Computed values

| Crystal | Symmetry | System | Method | Remark | Result | experimental value |
|---|---|---|---|---|---|---|
| Rb<sub>2</sub>PbCl<sub>6</sub> | Fm-3m | - | SevenNet-0 (machine-learned potential) | - | cell volume per atom 32.7 Å³ per atom | volume = 29.43 Å³/atom (diffraction) |
| TaNb<sub>3</sub>P<sub>4</sub> | Pm | uniaxial strain ∥ [001]: +1% | PBE | - | maximum first-shell bond length around tantalum 2.651 Å; average Poisson strain -0.362 % | - |
| Ta<sub>2</sub>CN | P-6m2 | uniaxial strain ∥ [0001]: +2.4% | PBE | - | near-Fermi-level density of states (DOS, window half-width ≈ 0.2 eV) 0.545 states/eV per atom; mean Fermi velocity ⟨v<sub>F</sub>⟩ 3.747 10⁵ m/s; strain-induced change in total energy 14.44 meV/atom; longitudinal stress in uniaxial tension (+) or compression (−) 17.03 GPa | - |
| Cs<sub>2</sub>CuScI<sub>6</sub> | Fm-3m | - | PBE | - | hole conductivity effective mass (directional harmonic mean) 0.705 m₀ | - |
| MnFe2 | P-3m1 | -3% biaxial strain in the (0001) plane | PBE | - | near-Fermi-level density of states (DOS, window half-width ≈ 0.2 eV) 1.510 states/eV per atom; mean Fermi velocity ⟨v<sub>F</sub>⟩ 3.155 10⁵ m/s; strain-induced change in total energy 40.57 meV/atom; mean in-plane stress (negative in compression) -23.26 GPa | - |
| trigonal ReW<sub>2</sub>NbSe<sub>8</sub> | P3m1 | - | LDA | - | near-Fermi-level density of states (DOS, window half-width ≈ 0.4 eV) 0.393 states/eV per atom; spin polarization near the Fermi level 6.00 %; maximum local spin moment 0.268 μB | - |
| TaTi<sub>2</sub>C<sub>2</sub>Si | P3m1 | - | r2SCAN | doubtful: it includes the strain energy of another functional's geometry | formation energy -0.87 eV per atom | - |
| delafossite CuInO<sub>2</sub> | R-3m | - | r2SCAN | - | cell volume per atom 13.7 Å³ per atom | volume = 13.60 Å³/atom (diffraction) |
| CeNi<sub>2</sub>SiGe | I4mm | +1.12% shear, axes [001] and [110] | PBE | doubtful | near-Fermi-level density of states (DOS, window half-width ≈ 0.2 eV) 1.362 states/eV per atom | - |
| InAl<sub>2</sub>P<sub>3</sub> | P3m1 | uniaxial strain ∥ [1-100]: -1% | LAK | - | strain-induced change in total energy 0.895 meV/atom; longitudinal stress in uniaxial tension (+) or compression (−) -1.242 GPa | - |
| rock-salt CaS | Fm-3m | uniaxial strain ∥ [001]: +2% | revPBE | - | theoretical E<sub>g</sub>^dir 3.284 eV | unstrained CaS (Fm-3m): smallest direct gap = 5.34 eV |
| TaSnPtS<sub>6</sub> | P3m1 | pressure: 1 GPa | LDA | - | theoretical bandgap 0.00 eV | - |
| Ti3MoN2 | Imm2 | -2% biaxial strain in the (100) plane | r2SCAN | - | maximum first-shell bond length around titanium 2.130 Å; out-of-plane strain ε<sub>⊥</sub> for the (100) orientation 2.086 % | - |
| TiPdTe<sub>4</sub> | P-3m1 | - | r2SCAN+rVV10 | - | theoretical bandgap 0.00 eV | - |
| As<sub>4</sub>P<sub>3</sub>Br<sub>3</sub> | - | isolated sheet, uniaxial strain ε<sub>xx</sub> = +1.2%, x ∥ shortest lattice vector | HSE06@PBE | doubtful | conduction band minimum below the vacuum level 4.35 eV | - |
| Si3C2 | R3m | -4.5% biaxial strain in the (0001) plane | rev-vdW-DF2 | - | a-axis length 2.987 Å; c lattice constant 43.28 Å; density ρ 3.225 g/cm3; avg. NN distance r<sub>NN</sub> 1.900 Å; shortest C–neighbor distance in the first coordination shell 1.604 Å; maximum first-shell bond length around carbon 1.891 Å | - |
| LaCuOSe | P4/nmm | (001) biaxial strain, ε = +2% | PBE | without LO-TO splitting | top zone-centre optical mode 406 cm-1 | - |
| LiNa7O4 | C2/m | - | PBE+D4 | - | hole conductivity effective mass (directional harmonic mean) 1.105 m₀ | - |
| InBiSb<sub>4</sub>Se<sub>6</sub>Te<sub>3</sub> | - | isolated sheet, biaxially strained in plane by +4.8% | PBEsol | - | hole conductivity effective mass (directional harmonic mean) 0.909 m₀; strain-induced change in total energy 28.91 meV/atom; avg. in-plane σ<sub>2D</sub> (tension > 0) 2.742 N/m | - |
| MnN | Fm-3m | - | PBE | not the ground state | magnetic moment 1.31 μB per atom | - |
| CoPd | P-6m2 | - | EAM (force field) | - | lowest Γ-point phonon frequency excluding acoustic modes (imaginary reported as negative) 117.6 cm-1 | - |
| GeSiN<sub>2</sub>O | Cm | (001) biaxial strain, ε = -1.5% | PBEsol | without LO-TO splitting | top zone-centre optical mode 935 cm-1 | - |
| Sr2HfTiO6 | Pmm2 | - | PBE | - | cell volume per atom 13.4 Å³ per atom | - |
| Hf2CS2 | I4/mmm | - | PBE | doubtful: it includes the strain energy of another functional's geometry | formation energy -0.91 eV per atom | - |
| RuCoSi<sub>4</sub> | P4/mmm | pressure: 8 GPa | PW91 | - | near-Fermi-level density of states (DOS, window half-width ≈ 0.2 eV) 0.399 states/eV per atom | - |
| SnSiO<sub>4</sub> | Fmmm | - | HSE06@PBE | - | theoretical bandgap 4.03 eV | - |
| SnSi<sub>3</sub>O<sub>8</sub> | Fmm2 | - | PBEsol | - | lowest Γ-point phonon frequency excluding acoustic modes (imaginary reported as negative) -127.3 cm-1 | - |
| Ca<sub>3</sub>ZnO<sub>4</sub> | Imm2 | - | MACE-MPA-0 (machine-learned potential) | - | lowest Γ-point phonon frequency excluding acoustic modes (imaginary reported as negative) -87.22 cm-1 | - |
| W<sub>3</sub>MoTe<sub>8</sub> | Pm | pressure: 1.5 GPa | PBE+D3(BJ) | - | cell volume per atom 23.9 Å³ per atom | - |
| HfCu | Pm-3m | - | PBEsol | - | single-crystal elastic constant C44 48.78 GPa; ν<sub>H</sub> 0.405; longitudinal wave velocity of the polycrystalline aggregate 3.839 km/s; shear sound speed (polycrystalline) 1.536 km/s; elastic-constant Debye temperature T<sub>D</sub> 204.0 K | - |
| RuCoIr<sub>2</sub>Si<sub>8</sub> | P2/m | pressure: 2.5 GPa | PBE | - | a-axis length 6.965 Å; b lattice parameter 3.855 Å; c lattice constant 6.996 Å; density ρ 7.284 g/cm3; avg. NN distance r<sub>NN</sub> 2.358 Å | - |
| wurtzite InSb | P63mc | +1% biaxial strain in the (10-10) plane | WC | - | theoretical bandgap 0.00 eV | unstrained InSb (ZnS type, F-43m): band gap = 0.17 eV (298 K) |